With DFT (PBEsol), we obtain for La6GeTe3S2 (space group C2/m) an average DOS within approximately ±0.4 eV of the Fermi level of 0.478 states/eV per atom.
Calculations on La2GaAl2Sn (space group Ama2) with MS-PBEl yield an average DOS within approximately ±0.4 eV of the Fermi level of 0.419 states/eV per atom.
Calculations on orthorhombic Ga2ZnRh2La3 (space group Ima2, no. 46) with HSE06 hybrid DFT yield an average DOS within approximately ±0.4 eV of the Fermi level of 0.596 states/eV per atom.
With DFT (PBEsol), we obtain for tetragonal AlNi12P3 (space group P4/mmm, no. 123) an average DOS within approximately ±0.4 eV of the Fermi level of 0.745 states/eV per atom, a Hill-averaged shear modulus G_H of 93.20 GPa, an aggregate Young's modulus Y (VRH) of 245.9 GPa, an elastic constant C11 of 326.8 GPa, an elastic constant C12 of 177.8 GPa and an elastic constant C13 of 177.1 GPa.
With r2SCAN+rVV10, we obtain for trigonal NbMoSeTe3 (space group P3m1, no. 156) an average DOS within approximately ±0.4 eV of the Fermi level of 0.299 states/eV per atom, a spin polarisation of the electronic states near the Fermi level of -27.05 % and a maximum site-projected spin moment of 0.616 μB.
Calculations on trigonal Ti2CN (space group P3m1, no. 156) with r2SCAN meta-GGA yield an average DOS within approximately ±0.4 eV of the Fermi level of 0.333 states/eV per atom and an E_rel (reference: P-3m1 ordering, 33% unlike pairs) of 3.926 meV per atom.
Calculations on tetragonal GaFe8N4 (space group I4/m, no. 87) with r2SCAN meta-GGA yield an average DOS within approximately ±0.4 eV of the Fermi level of 0.702 states/eV per atom, a spin polarisation of the electronic states near the Fermi level of -28.82 % and a maximum site-projected spin moment of 2.624 μB.
With DFT-LDA, we obtain for trigonal AlInBAs3 (space group P3m1, no. 156) (P3m1-type order, 50% pairs of dissimilar atoms) an average DOS within approximately ±0.4 eV of the Fermi level of 0.062 states/eV per atom.
With rVV10, we obtain for triclinic Sn2GeTeSe3 (space group P1, no. 1) an average DOS within approximately ±0.4 eV of the Fermi level of 0.374 states/eV per atom.
Calculations on rhombohedral WPo3Se8 (space group R-3m, no. 166) with HSE06 hybrid DFT (remark: doubtful: the average over energy may be far from the value at the Fermi level itself, and can even change the other way) yield an average DOS within approximately ±0.4 eV of the Fermi level of 0.235 states/eV per atom.
With r2SCAN meta-GGA, we obtain for Ta4Co7Ag (space group R-3m) (-1% uniaxial strain along [1-100]) an average DOS within approximately ±0.4 eV of the Fermi level of 1.048 states/eV per atom, a spin polarisation of the electronic states near the Fermi level of -1.79 %, a maximum site-projected spin moment of 1.643 μB, a strain energy of 0.828 meV per atom and a longitudinal stress in uniaxial tension (+) or compression (−) of -2.203 GPa.
Calculations on rhombohedral ordered Mg0.5Zn0.5ZrPt2 (space group R3m, no. 160) (R3m-type order, 25% pairs of dissimilar atoms) with r2SCAN meta-GGA yield an average DOS within approximately ±0.4 eV of the Fermi level of 0.475 states/eV per atom and an E_rel (reference: R-3m ordering, 100% unlike pairs) of 60.68 meV per atom.
Calculations on Pt2CoRu5Al8 (space group I4/mmm) (+2% biaxial strain in the (100) plane, other dimensions held) with r2SCAN meta-GGA yield an average DOS within approximately ±0.4 eV of the Fermi level of 0.470 states/eV per atom, a strain energy of 15.95 meV per atom and a mean in-plane normal stress in the tension-positive convention of 9.261 GPa.
Calculations on L10 FePt with DFT-LDA (remark: not the ground state) yield an average DOS within approximately ±0.4 eV of the Fermi level of 1.189 states/eV per atom and a maximum site-projected spin moment of 2.663 μB. Experimentally, FePt (P4/mmm) has an ordered moment of 2.8 μB (for Fe, by neutron diffraction, on a bulk sample).
With TASK, we obtain for Mg2GdLi (space group I4/mmm) (on the lattice of Mg2GdAg) an average DOS within approximately ±0.4 eV of the Fermi level of 0.403 states/eV per atom and a maximum site-projected spin moment of 7.276 μB.
With HSE06 hybrid DFT, we obtain for La8P4Se2S (space group C2/m) (-2.4% uniaxial strain along [010]) an average DOS within approximately ±0.4 eV of the Fermi level of 0.419 states/eV per atom, a strain energy of 8.533 meV per atom and a longitudinal stress in uniaxial tension (+) or compression (−) of -4.125 GPa.
With mBEEF, we obtain for cubic Zn12Cr (space group Im-3, no. 204) (remark: not the ground state) an average DOS within approximately ±0.4 eV of the Fermi level of 0.338 states/eV per atom, a spin polarisation of the electronic states near the Fermi level of 2.41 % and a maximum site-projected spin moment of 3.569 μB.
With HSE06 hybrid DFT, we obtain for orthorhombic BiPd2 (space group Cmc21, no. 36) (lattice fixed to that of Pd2Sb) an average DOS within approximately ±0.4 eV of the Fermi level of 0.231 states/eV per atom.
Calculations on trigonal ZnCo3Mn5Nb3 (space group P3m1, no. 156) (-0.75% [0001] uniaxial strain) with r2SCAN meta-GGA (remark: doubtful) yield an average DOS within approximately ±0.4 eV of the Fermi level of 0.975 states/eV per atom, a spin polarisation of the electronic states near the Fermi level of -12.05 % and a maximum site-projected spin moment of 2.402 μB.
Calculations on cubic Fe3LaO4 (space group Pm-3n, no. 223) (lattice fixed to that of LaAg3O4) with HSEsol yield an average DOS within approximately ±0.4 eV of the Fermi level of 0.330 states/eV per atom, a spin polarisation of the electronic states near the Fermi level of -76.19 % and a maximum site-projected spin moment of 3.563 μB.
Calculations on AgMnTiS4 (space group Imma) (+1.5% biaxial strain in the (001) plane) with r2SCAN meta-GGA yield an average DOS within approximately ±0.4 eV of the Fermi level of 0.289 states/eV per atom, a maximum site-projected spin moment of 3.822 μB, a strain energy of 1.878 meV per atom and a mean in-plane normal stress in the tension-positive convention of 0.872 GPa.
With HSE06+D3(BJ), we obtain for orthorhombic MoTiV2S8 (space group Pmm2, no. 25) an average DOS within approximately ±0.4 eV of the Fermi level of 0.145 states/eV per atom, a spin polarisation of the electronic states near the Fermi level of 19.46 % and a maximum site-projected spin moment of 0.918 μB.
Calculations on monoclinic ordered Mg1.5Cd0.5Hf2Ni3 (space group Pm, no. 6) with rVV10 (remark: doubtful: the average over energy may be far from the value at the Fermi level itself, and can even change the other way) yield an average DOS within approximately ±0.4 eV of the Fermi level of 0.720 states/eV per atom.
With r2SCAN meta-GGA, we obtain for tetragonal Rh2LaSi2 (space group I4/mmm, no. 139) (lattice fixed to that of URh2Si2) an average DOS within approximately ±0.4 eV of the Fermi level of 0.482 states/eV per atom and a maximum zone-centre phonon frequency ω_max of the modelled cell of 406.1 cm-1.